DFT results

C10H5Cl2NO2 (P-1), at 1 GPa
functional: rVV10
volume: 10.6 Å³/atom
experiment: C10H5Cl2NO2 (P-1) at ambient pressure: volume 11.82 Å³/atom (173 K, diffraction)